Calculated properties

Compound	Space group	System	Method	Remark	Result	observed
Ba2Mg4Bi3As (barium magnesium bismuth arsenide)	Cm	-	PET-OMAD-S (machine-learned potential)	-	incompressibility 36 GPa	-
zinc-blende SiC	-	-	PET-OMAD-S (machine-learned potential)	-	V/N 10.3 Å^3/atom	volume 10.35 Å³/atom (diffraction)
KF	Fm-3m	-	PET-OMAD-S (machine-learned potential)	-	incompressibility 31 GPa	bulk modulus 30.5 GPa (rocksalt, 293 K)
YB2C2	P4/mbm	-	DFT (PBEsol)	without LO-TO splitting	highest-frequency Γ mode without LO–TO splitting 1356 cm^-1	-
RbKTe (rubidium potassium telluride)	F-43m	-	rSCAN	-	formation energy from the elements -1.17 eV atom⁻¹	-
Ag-Cu-Sn compound AgCuSn	F-43m	lattice fixed to that of AgCuAl	r2SCAN meta-GGA	-	density of states within about 0.2 eV of the Fermi energy 0.310 states/eV per atom; mean Fermi velocity ⟨vF⟩ 13.16 10⁵ m/s; unscreened plasma energy averaged over polarisation directions 9.206 eV; direction-averaged ρλ 7.746 10⁻¹⁶ Ω m²	-
Li-Ag compound LiAg	P4/mmm	SL with (m, n) = (3, 3)	DFT (PBEsol)	doubtful	density of states within about 0.4 eV of the Fermi energy 0.304 states/eV per atom	-
ordered In0.5Ga0.5N	P3m1	(0001) biaxial strain, ε∥ = +2.4%, ε⊥ = 0	DFT (PBEsol)	doubtful: the gap is so narrow that the bands may be inverted	harmonic mean of the directional hole effective masses 0.090 mₑ	-
AlBN2	P3m1	-	HSE06 hybrid DFT	-	calculated band-gap energy 5.47 eV	-
rock-salt ScS	-	uniaxial strain ε = +2.4% along [001]	DFT (PBEsol)	-	crystal density 3.683 g cm⁻³; mean NN distance 2.567 Å; shortest Sc–neighbor distance in the first coordination shell 2.567 Å; longest Sc–X distance (X = first-shell neighbor) 2.635 Å; mean transverse strain ε_trans -0.265 %	unstrained ScS (Fm-3m): density 3.59 g/cm³ (pycnometry)
ordered Si0.5Ge0.5	P-6m2	-	DFT (PBEsol)	doubtful: the gap is so narrow that the bands may be inverted	effective mass of electrons 0.39 mₑ	-
YScGa2N4 (yttrium scandium gallium nitride)	P4mm	-	r2SCAN meta-GGA	-	V/N 11.6 Å^3/atom	-
Cu-Al compound CuAl3	P4/mmm	-	r2SCAN meta-GGA	-	calculated band-gap energy 0.00 eV	-
HfSeTe	R3m	lattice fixed to that of MoSeTe	DFT-LDA	-	density of states within about 0.2 eV of the Fermi energy 0.813 states/eV per atom; mean Fermi velocity ⟨vF⟩ 3.409 10⁵ m/s	-
Zr2HfC3 (zirconium hafnium carbide)	I4/mmm	-	DFT-LDA	-	V/N 12.3 Å^3/atom	-
InGaAlP3 (indium gallium aluminum phosphide)	P3m1	-	r2SCAN+D3(BJ)	without LO-TO splitting	highest-frequency Γ mode without LO–TO splitting 448 cm^-1	-